crystal	space group	system	functional	remark	result	lab value
NiCdO$_4$	Amm2, No. 38	at 5 GPa	vdW-DF-C09	-	total magnetic moment per atom 0.0 μ_B/atom	-
Ga$_2$AlSb$_3$	P3m1, No. 156	-	DFT (PBEsol)	-	bulk modulus K 53 GPa	-
ilmenite-type CdSnO$_3$	-	on the lattice of CaSnO3	RPBE	-	m$_e$* 0.17 m_0	-
Nb$_2$TiTaO$_8$	Cm, No. 8	-	DFT (r2SCAN)	-	V/N 13 Å^3/atom	-
Al2TiO5	Cmc21	+2% uniaxial strain along [010]	DFT (PBEsol)	doubtful	m$_e$* 3.07 m_0	-
ordered Sc$_{0.6}$Al$_{0.4}$N	R$\bar{3}$m, No. 166	+4.5% shear strain between [1-100] and [0001]	PET-OMat-S (machine-learned potential)	-	strain energy E$_s$ 8.275 meV per atom; tangential stress 5.807 GPa	-
Ga2Al2P3As	Amm2	+5.4% shear strain between [001] and [010]	HSE06@PBE	-	theoretical bandgap energy 1.8 eV	-
fluorite-type LuH$_2$	Fm$\bar{3}$m, No. 225	-2% biaxial strain in the (001) plane	DFT (PBEsol)	-	DOS near E$_F$ (about ±0.2 eV) 0.190 states/eV per atom; mean Fermi velocity ⟨v$_F$⟩ 7.224 10⁵ m/s; strain energy E$_s$ 4.208 meV per atom; average in-plane stress (σ$_{xx}$ + σ$_{yy}$)/2 (tensile > 0) -3.136 GPa	-
MgCdTe2	R3m	-	DFT (PBE)	-	V/N 35 Å^3/atom	-
Ga$_2$Te$_5$	I4/m, No. 87	-	DFT (PBEsol)	doubtful	static dielectric constant 25	-
GaAs	R-3m	-	HSE06@PBE	-	theoretical bandgap energy 0.7 eV	GaAs (phase not stated): band gap 1.4 eV (n+ layer, rounded value)
ordered Cd$_{0.5}$Hg$_{0.5}$Se	R3m, No. 160	-	DFT (r2SCAN)	-	V/N 29 Å^3/atom	-
GaSnAs$_2$	R$\bar{3}$m, No. 166	at 7.5 GPa	r2SCAN+D3(BJ)-ATM	-	V/N 19 Å^3/atom	-
Ag$_4$PdNiSn$_2$	Pm, No. 6	-	DFT (PBEsol)	-	a-axis length 5.041 Å; b-axis length 4.584 Å; cell length c 5.756 Å; volumetric mass density 10.41 g/cm^3; ⟨d$_{NN}$⟩ 2.772 Å; lattice parameter β (conventional cell) 90.95 deg	-
BiSbO$_4$	Cmmm, No. 65	-	HSE06@PBE	-	theoretical bandgap energy 1.9 eV	-
MgZnB4C4	P2/m	-	SevenNet-0 (machine-learned potential)	-	V/N 9 Å^3/atom	-
GdGaO$_3$	R$\bar{3}$c, No. 167	-	DFT (PBE)	-	total magnetic moment per atom 1.4 μ_B/atom	-
LaTe$_2$	P6$_3$/mmc, No. 194	-	DFT (LDA)	doubtful: it includes the strain energy of another functional's geometry	E$_f$ -1.0 eV per atom	-
GaAl$_5$P$_6$	Pmm2, No. 25	-	GFN1-xTB (tight binding)	-	V/N 22 Å^3/atom	-
CoNi3Ge2Si2	Pm	-	PET-OMat-S (machine-learned potential)	-	Hill shear modulus 65.12 GPa; E$_{Hill}$ 171.6 GPa; VRH Poisson's ratio 0.318; aggregate compressional wave velocity V$_P$ 5.858 km/s; polycrystalline transverse sound velocity 3.028 km/s; elastic-constant Debye temperature T$_D$ 432.0 K	-
ZrTi$_2$N$_3$	Immm, No. 71	-	DFT (PBE)	-	longest center-to-vertex distance in the Ti coordination polyhedron 2.208 Å	-
CdZrO3	Pm-3m	-	DFT (r2SCAN)	-	lowest optical-branch frequency at the BZ center (negative for an imaginary mode) -224.5 cm⁻¹	-
HfMoO$_5$	Pm, No. 6	+1.5% biaxial strain in the (001) plane	DFT (PBE)	-	a-axis length 4.035 Å; b-axis length 3.850 Å; cell length c 6.539 Å; volumetric mass density 5.881 g/cm^3; ⟨d$_{NN}$⟩ 1.893 Å; shortest bond length from Hf to its first coordination sphere 1.984 Å	-
BaLiAgGeSe$_4$	I$\bar{4}$, No. 82	+3% uniaxial strain along [001]	DFT (r2SCAN)	doubtful	orientationally averaged electronic relative permittivity ε$_r$,∞ 5.884; direction-averaged n(0) 2.426	-
RuNi$_2$Cu	R3m, No. 160	-	MACE-MPA-0 (machine-learned potential)	-	Hill shear modulus 89.96 GPa; E$_{Hill}$ 235.5 GPa; elastic modulus C$_{11}$ 364.1 GPa; elastic modulus C$_{12}$ 161.2 GPa; elastic modulus C$_{13}$ 121.6 GPa; elastic modulus C$_{33}$ 323.2 GPa	-
ordered Hf$_{0.5}$Zr$_{0.5}$O$_2$	Pc, No. 7	-1.6% biaxial strain in the (001) plane	DFT (PBEsol)	-	V/N 11 Å^3/atom	-
vacancy-ordered double perovskite Cs2PtCl6	-	-0.5% [111] uniaxial strain	WC	-	m$_e$* 0.88 m_0	-
SrTiGeO$_5$	P2$_1$/c, No. 14	-1.2% biaxial strain in the (001) plane	DFT (PBEsol)	-	direction-averaged hole mass m$_h$ (harmonic mean) 2.587 m_0; strain energy E$_s$ 2.547 meV per atom; average in-plane stress (σ$_{xx}$ + σ$_{yy}$)/2 (tensile > 0) -2.698 GPa	-
HfSiC$_2$	P$\bar{4}$m2, No. 115	-	DFT (PBEsol)	-	V/N 13 Å^3/atom	-
rock-salt YSe	-	-	DFT (PBEsol)	-	DOS near E$_F$ (about ±0.2 eV) 0.482 states/eV per atom; mean Fermi velocity ⟨v$_F$⟩ 8.706 10⁵ m/s; T$_m$ 2317 K	melting point 2380 K (polycrystal, visual polythermal analysis)
spinel MgRh$_2$O$_4$	Fd$\bar{3}$m, No. 227	-	CHGNet 0.3.0 (machine-learned potential)	-	V/N 12 Å^3/atom	volume 11.08 Å³/atom (diffraction)
ordered ZrSe$_{1.5}$Te$_{0.5}$	P3m1, No. 156	-	r2SCAN+D3(BJ)	-	volumetric mass density 5.610 g/cm^3; ⟨d$_{NN}$⟩ 2.742 Å; a-axis length 3.747 Å; mean Zr-site bond distance (CN = 6) 2.762 Å	-